When zinc blende AlAs (ε_biax = -2% in the (111) plane) is calculated with PET-MAD-S 1.6+D3(BJ) (machine-learned potential), the strain-induced change in total energy is 9.102 meV/atom and the average in-plane stress (tensile positive) is -3.347 GPa.

We ran LDA on α-Sn in Fd-3m (at 4 GPa) and found that its DOS within ~0.2 eV of EF is 0.026 states/eV per atom.

When nickeline (NiAs) in P63/mmc (+1.5% uniaxial strain along [0001], other dimensions held) is calculated with PBEsol (remark: without LO-TO splitting), the highest-frequency Γ mode without LO–TO splitting is 277 1/cm.

We ran PET-OMAD-S (machine-learned potential) on cubic RuV2W in Fm-3m and found that its Voigt–Reuss–Hill shear modulus is 118.5 GPa, its Young's modulus (Voigt–Reuss–Hill average) is 306.7 GPa, its C11 is 427.5 GPa, its C12 is 157.8 GPa, its C44 is 108.8 GPa and its νH is 0.294.

We ran PET-MAD-S 1.6 (machine-learned potential) on trigonal InBPSb in P3m1 and found that its average volume per atom is 21.7 Å3/atom.

When rock salt NaF in Fm-3m is calculated with PBEsol, the lattice constant a is 4.646 Å, the mass density is 2.782 g/cm³, the mean NN distance is 2.323 Å, the shortest F nearest-neighbour distance is 2.323 Å and the longest F–neighbour distance in the first coordination sphere is 2.323 Å. In experiments on it, a = 4.62 Å (298 K, x-ray diffraction) and the density is 2.8 g/cm³ (villiaumite, mineral specific gravity).

When B2 MgAu in Pm-3m is calculated with vdW-DF-cx, the average volume per atom is 17.4 Å3/atom. In the lab, it shows a volume of 17.48 Å³/atom (diffraction).

We ran r²SCAN on rock salt ScSb and found that its DOS within ~0.2 eV of EF is 0.146 states/eV per atom, its Voigt–Reuss–Hill shear modulus is 40.97 GPa, its Young's modulus (Voigt–Reuss–Hill average) is 103.0 GPa, its C11 is 160.4 GPa, its C12 is 25.72 GPa and its C44 is 29.03 GPa.

When MgZnSSe in P3m1 (at 3 GPa) is calculated with LDA, the orientationally averaged effective hole mass (harmonic average) is 0.498 m_e.

We ran PBEsol on rhombohedral VZrC2 in R-3m and found that its average volume per atom is 10.6 Å3/atom.

We ran PBE+D3 on Al2PSb in P-4m2 (at 2 GPa) and found that its average volume per atom is 24.1 Å3/atom.

When wurtzite ZnS in P63mc (-1% biaxial strain in the (11-20) plane) is calculated with Stillinger-Weber (force field), the average volume per atom is 19.6 Å3/atom. In experiments on unstrained ZnS (P63mc), the volume is 19.81 Å³/atom (diffraction).

When cubic Li3Sb is calculated with GW (G0W0@PBE), the computed lowest direct band-gap energy E_dir is 3.260 eV. When Li3Sb (Fm-3m) is measured, the smallest direct gap is 3.1 eV (film, optical).

We ran WC on 2H-GeC (under 4.5 GPa pressure) and found that its orientationally averaged effective hole mass (harmonic average) is 0.464 m_e.

When rhombohedral Zn2STe in R3m (-1.5% uniaxial deformation along [0001], cell otherwise fixed) is calculated with PBEsol, the computed lowest direct band-gap energy E_dir is 0.316 eV.

When rock salt ScN (ε_biax = +2.25% in the (001) plane) is calculated with WC, the average volume per atom is 11.6 Å3/atom. Experiment gives unstrained ScN (Fm-3m) a volume of 11.39 Å³/atom (diffraction).

We ran rev-vdW-DF2 on CdCl2-type CdBr2 (ε_biax = -1.2% in the (0001) plane) and found that its strain along the (0001) plane normal is 1.011 %.

We ran r²SCAN on trigonal Hf2CN in P-3m1 and found that its basal-plane ρλ is 22.29 10⁻¹⁶ Ω m² and its c-axis resistivity scaling figure of merit (ρ0λ) is 8.311 10⁻¹⁶ Ω m².

When hexagonal La2O3 in P-3m1 (under 8 GPa pressure) is calculated with PBEsol, the volumetric strain is -5.952 %.

We ran PET-OMAD-S (machine-learned potential) on cubic Ag3CuBr4 in Pm-3m and found that its K0 is 56 GPa.

When rhombohedral ZrSiC2 in R3m is calculated with PBEsol, the orientationally averaged effective hole mass (harmonic average) is 0.783 m_e.

When rock salt CsBr is calculated with HSE06@PBE, the computed VBM–CBM gap is 5.57 eV. Experiment gives CsBr (Pm-3m) a band gap of 7.3 eV.

We ran LDA on trigonal Mg2BaP2 in P-3m1 and found that its computed lowest direct band-gap energy E_dir is 1.589 eV.

When B2 ScAg in Pm-3m (at 7.5 GPa) is calculated with PBEsol, the computed VBM–CBM gap is 0.00 eV.